Calculated properties

DFT-PBE run on rhombohedral ordered Si0.5Ge0.25Sn0.25 (R3m, rhombohedral), -0.5% strain applied along the [0001] axis finished: cell parameter a = 4.118 Å, length of lattice vector c = 20.25 Å, ρ_calc = 4.147 g/cm³, mean NN distance = 2.472 Å, minimum first-shell distance around Ge = 2.410 Å, d_max from Ge to its first coordination shell = 2.591 Å
DFT-PBEsol run on orthorhombic TiSO5 (Pnma, orthorhombic), (001) plane strained biaxially by +0.8% finished: cell parameter a = 11.20 Å, cell parameter along the b axis = 5.297 Å, length of lattice vector c = 6.538 Å, ρ_calc = 2.739 g/cm³, mean NN distance = 1.563 Å, minimum first-shell distance around S = 1.464 Å; vs lab value: TiSO5 (Pnma): a = 10.953, b = 5.152, c = 6.426 Å (298 K, diffraction, on the paper's own axes); unstrained TiSO5 (orthorhombic, Pmn21): density = 2.96 g/cm³
DFT (r2SCAN) run on trigonal Ba3Si6N2O12 (P-3, trigonal), +1% strain applied along the [1-100] axis finished: cell parameter a = 7.569 Å, length of lattice vector c = 6.478 Å, ρ_calc = 4.164 g/cm³, mean NN distance = 1.773 Å, minimum first-shell distance around Si = 1.589 Å, d_max from Si to its first coordination shell = 1.739 Å; vs lab value: unstrained Ba3Si6N2O12 (P-3): a = 7.522, c = 6.468 Å (X-ray diffraction)
DFT-PBEsol run on cubic CoMn (Pm-3m, cubic), (111) plane strained biaxially by -3% finished: cell parameter a = 2.775 Å, ρ_calc = 8.868 g/cm³, mean NN distance = 2.374 Å, minimum first-shell distance around Mn = 2.374 Å, d_max from Mn to its first coordination shell = 2.487 Å, perpendicular strain ε_⊥ along the (111) normal = 2.247 %
DFT-PBE run on TaNbV (Imma) finished: cell parameter a = 5.197 Å, cell parameter along the b axis = 5.306 Å, length of lattice vector c = 7.357 Å, ρ_calc = 10.63 g/cm³, mean NN distance = 2.749 Å, minimum first-shell distance around V = 2.598 Å
DFT-PBE run on orthorhombic Zr2BiKO6 (Pmm2, orthorhombic), at 5 GPa finished: cell parameter a = 4.092 Å, cell parameter along the b axis = 8.325 Å, length of lattice vector c = 4.187 Å, ρ_calc = 6.130 g/cm³, mean NN distance = 2.143 Å, minimum first-shell distance around O = 1.983 Å
DFT-PBEsol run on orthorhombic Sn2V (Fddd, orthorhombic), -0.8% strain applied along the [010] axis finished: cell parameter a = 5.458 Å, cell parameter along the b axis = 9.279 Å, length of lattice vector c = 18.55 Å, ρ_calc = 8.156 g/cm³, mean NN distance = 2.746 Å, minimum first-shell distance around Sn = 2.759 Å; vs lab value: Sn2V (Fddd): a = 5.485, b = 9.488, c = 18.667 Å (diffraction, on the paper's own axes)
DFT-PBEsol run on orthorhombic zinc germanium dinitride (Ima2, orthorhombic) finished: cell parameter a = 5.511 Å, cell parameter along the b axis = 7.375 Å, length of lattice vector c = 5.260 Å, ρ_calc = 5.158 g/cm³, mean NN distance = 1.856 Å, minimum distance from Zn to any other atom = 1.922 Å